With PET-OMAD-S+D3(BJ) (machine-learned potential), we obtain for SnSiO4 (I41/a) a volume of 9.6 Å³/atom.
Calculations on Cd8Se3Te5 (Pm) (Pm order with 50% unlike pairs) with r2SCAN yield an energy relative to the Pm order with 46% unlike pairs of -4.593 meV/atom.
With PBE, we obtain for Co3Ni5B4 (Amm2) (at 2 GPa) a lattice constant a of 4.223 Å, a lattice constant b of 7.014 Å, a lattice constant c of 7.021 Å, a density of 8.201 g/cm³, a mean distance to the nearest neighbour of 2.070 Å and a shortest distance from Ni to its first shell of neighbours of 2.109 Å.
With r2SCAN, we obtain for Na2LiS3 (Amm2) (-2% biaxial strain in the (001) plane) a hole mass (harmonic mean over directions) of 0.877 m_e.
With PBE, we obtain for ErVO4 (I-4m2) (on the lattice of ErNbO4) (remark: doubtful) a density of states within about 0.2 eV of the Fermi level of 0.968 states/eV per atom.
With PBEsol, we obtain for NiO (Fm-3m) (remark: doubtful; without LO-TO splitting) a top optical phonon of 355 cm-1. As measured, it has a highest zone-centre phonon of 399 cm⁻¹ (at room temperature, by infrared reflectivity, on a single crystal).
With SevenNet-l3i5 (machine-learned potential), we obtain for Ga2PAs (Pm) (-1.2% biaxial strain in the (010) plane) an energy relative to the unstrained cell of 2.591 meV/atom and a mean in-plane stress, positive in tension of -1.573 GPa.
Calculations on MgCd2SSe2 (Imm2) (-1.2% biaxial strain in the (001) plane) with LDA yield a computed band gap of 1.04 eV.